1. barium manganese tungstate (Ba2MnWO6) (space group I4/mmm): PBEsol (remark: not the ground state) shear modulus (Hill average) 51.61 GPa, Young's modulus (Hill average) 134.4 GPa, largest spin moment on one atom 4.161 μB, Poisson's ratio (Hill average) 0.302, longitudinal speed of sound in a polycrystal 4.920 km/s, transverse speed of sound in a polycrystal 2.620 km/s; vs experimental value: Ba2MnWO6 (cubic double perovskite, Fm-3m): ordered moment 4.5 μB (for Mn, 2 K, neutron powder diffraction)
2. VTaS4 (space group P2/c): PBEsol+DMFT largest lasting moment of a d shell in the paramagnet 0.757 μB, largest instantaneous moment of a d shell 1.965 μB, mass enhancement of the quasiparticles 1.529
3. NdCuPb (space group P63/mmc): PBEsol (remark: not the ground state; doubtful) volume 24 Å³/atom
4. Cd2HgSe4Zn (space group Imm2): PET-OMat-S (machine-learned potential) shear modulus (Hill average) 17.05 GPa, Young's modulus (Hill average) 45.47 GPa, highest zone-centre vibration of the computed cell 181.6 cm⁻¹, energy relative to the Amm2 order -1.934 meV/atom, Poisson's ratio (Hill average) 0.333, longitudinal speed of sound in a polycrystal 3.405 km/s
5. NiAs-type aluminum arsenide (space group P63/mmc), -1% uniaxial strain parallel to [0001]: HSEsol+SOC volume 18 Å³/atom; vs experimental value: unstrained AlAs (F-43m): volume 22.67 Å³/atom (diffraction)
6. Bi6SeTe8 (space group P3m1): rev-vdW-DF2 formation energy -0.2 eV/atom
7. C2PtU2 (space group I4/mmm): LDA formation energy -0.2 eV/atom
8. P2ScZr (space group Fd-3m): MACE-MPA-0 (machine-learned potential) volume 18 Å³/atom
9. Ag2Au6Mn (space group C2/m), +2.4% biaxial strain parallel to (100): PBEsol volume 17 Å³/atom
10. Cd3Se3Te2Zn2 (space group Cm), -1.5% uniaxial strain parallel to [100]: TASK calculated band gap 1.8 eV
11. MgNi2 (space group Fd-3m): MACE-MPA-0 (machine-learned potential) longitudinal speed of sound in a polycrystal 5.792 km/s, transverse speed of sound in a polycrystal 3.132 km/s, elastic Debye temperature 440.9 K
12. Al2CoPt (space group P21), -0.75% uniaxial strain parallel to [100]: PBEsol volume 13 Å³/atom
13. C12H4I4O2S4 (space group P-1), at 1.5 GPa: optB88-vdW calculated band gap 0.0 eV
14. LiIrS2 (space group P-3m1): MACE-MPA-0+D3(BJ) (machine-learned potential) elastic constant C44 37.35 GPa, Poisson's ratio (Hill average) 0.249, longitudinal speed of sound in a polycrystal 4.240 km/s, transverse speed of sound in a polycrystal 2.452 km/s, elastic Debye temperature 325.3 K
15. lead hafnate (PbHfO3) (space group P4mm): SevenNet-l3i5 (machine-learned potential) volume 15 Å³/atom; vs experimental value: PbHfO3 (Pbam): volume 14.10 Å³/atom (100 K, diffraction)
16. B2 RuV (space group Pm-3m), -1.2% uniaxial strain parallel to [111]: CHGNet 0.3.0 (machine-learned potential) energy relative to the unstrained cell 0.103 meV/atom, uniaxial stress, positive in tension -0.077 GPa